PBE predicts that Pb₆SeS₅ in C2/m, no. 12 (+1.5% isotropic strain within the (010) plane) has a lattice constant a of 7.512 Å, a lattice constant b of 12.69 Å, a lattice constant c of 7.513 Å, a density of 7.295 g/cm³, a mean distance to the nearest neighbour of 3.011 Å and a shortest distance from S to its first shell of neighbours of 2.998 Å.

PBEsol predicts that a sheet of Pt3TeSSe4 (-0.8% uniaxial strain along a shortest lattice vector) has a lattice constant a of 3.680 Å, a lattice constant b of 19.31 Å, a mean distance to the nearest neighbour of 2.476 Å, a height between the outermost atoms of 2.949 Å, a shortest distance from Pt to its first shell of neighbours of 2.394 Å and a longest distance from Pt to its first shell of neighbours of 2.638 Å.

PBEsol gives MnCoNi₆ in P4/mmm, no. 123 (uniaxially strained by +2% along [001]) a lattice constant a of 3.461 Å, a lattice constant c of 7.143 Å, a density of 9.044 g/cm³, a mean distance to the nearest neighbour of 2.447 Å, a shortest distance from Co to its first shell of neighbours of 2.447 Å and a longest distance from Co to its first shell of neighbours of 2.458 Å.

r2SCAN+rVV10 predicts that PbSi₃C₃Sn in P3m1, no. 156 (-1.6% isotropic strain within the (0001) plane) has a lattice constant a of 3.071 Å, a lattice constant c of 14.33 Å, a density of 6.332 g/cm³, a mean distance to the nearest neighbour of 2.033 Å, a shortest distance from C to its first shell of neighbours of 1.870 Å and a longest distance from C to its first shell of neighbours of 1.906 Å.

r2SCAN predicts that Nb₃AlC₂ in P6₃/mmc, no. 194 has a lattice constant a of 3.116 Å, a lattice constant c of 19.19 Å, a density of 6.787 g/cm³, a mean distance to the nearest neighbour of 2.306 Å, a shortest distance from C to its first shell of neighbours of 2.183 Å and a longest distance from C to its first shell of neighbours of 2.233 Å.

PBEsol gives magnesium metal in I4/mmm, no. 139 (remark: doubtful) a lattice constant a of 3.658 Å and a lattice constant c of 3.346 Å.

PBE gives SnPbSi₂O₈ in Pmmm, no. 47 a lattice constant a of 3.011 Å, a lattice constant b of 6.537 Å, a lattice constant c of 6.682 Å, a density of 6.441 g/cm³ and a mean distance to the nearest neighbour of 1.903 Å.

r2SCAN predicts that PtPdSi₂ in Pmn2₁, no. 31 (at 6 gigapascals) has a lattice constant a of 3.499 Å, a lattice constant b of 5.541 Å, a lattice constant c of 5.978 Å, a density of 10.25 g/cm³, a mean distance to the nearest neighbour of 2.416 Å and a shortest distance from Pd to its first shell of neighbours of 2.407 Å.

PBE+D3(BJ) predicts that CdIn₂SiO₆ in P-6m2, no. 187 has a lattice constant a of 3.483 Å, a lattice constant c of 12.35 Å, a density of 5.967 g/cm³ and a mean distance to the nearest neighbour of 1.951 Å.

Measurements on unstrained Pd3P2S8 (trigonal, P-3m1) find a = 6.836, c = 7.239 Å (single crystal). PBE+D3(BJ) predicts that palladium thiophosphate in P-3m1, no. 164 (-1% isotropic strain within the (0001) plane) has a lattice constant a of 6.722 Å, a lattice constant c of 7.312 Å, a density of 3.701 g/cm³, a mean distance to the nearest neighbour of 2.111 Å, a shortest distance from P to its first shell of neighbours of 1.915 Å and a longest distance from P to its first shell of neighbours of 2.124 Å.

As measured, CaFe2As2 (I4/mmm) has a = 3.894, c = 11.746 Å (powder X-ray diffraction). PBEsol gives collapsed tetragonal Ca122 a lattice constant a of 3.936 Å, a lattice constant c of 10.20 Å, a density of 6.341 g/cm³, a mean distance to the nearest neighbour of 2.448 Å, a shortest distance from As to its first shell of neighbours of 2.282 Å and a longest distance from As to its first shell of neighbours of 2.282 Å.

PBEsol gives ordered Sc₀.₅Al₀.₅N in C2/m, no. 12 (-0.8% isotropic strain within the (010) plane) a lattice constant a of 9.945 Å, a lattice constant b of 3.033 Å, a lattice constant c of 5.217 Å, a density of 4.278 g/cm³, a mean distance to the nearest neighbour of 2.087 Å and a shortest distance from N to its first shell of neighbours of 2.052 Å.

PBEsol gives Hf₂Ti₃SiCN₃ in Imm2, no. 44 (at 4.5 gigapascals) a lattice constant a of 3.113 Å, a lattice constant b of 4.405 Å, a lattice constant c of 17.80 Å, a density of 7.931 g/cm³, a mean distance to the nearest neighbour of 2.131 Å and a shortest distance from C to its first shell of neighbours of 2.086 Å.

In experiments on Cs4Au6S5 (P31m) at ambient pressure, a = 10.243, c = 5.29 Å (diffraction). r2SCAN gives Cs₄Au₆S₅ in P31m, no. 157 (at 1 gigapascals) a lattice constant a of 10.25 Å, a lattice constant c of 5.179 Å, a density of 6.605 g/cm³, a mean distance to the nearest neighbour of 2.627 Å, a shortest distance from Au to its first shell of neighbours of 2.309 Å and a longest distance from Au to its first shell of neighbours of 2.316 Å.

PBEsol predicts that Al₂GaNAs₂ in Immm, no. 71 (at 2 gigapascals) has a lattice constant a of 2.946 Å, a lattice constant b of 4.980 Å, a lattice constant c of 11.87 Å, a density of 5.483 g/cm³, a mean distance to the nearest neighbour of 2.286 Å and a mean distance from the N site to its 6 nearest neighbours of 2.165 Å.

PBE+U predicts that EuPt2B in P6222 has a lattice constant a of 5.628 Å and a lattice constant c of 7.637 Å.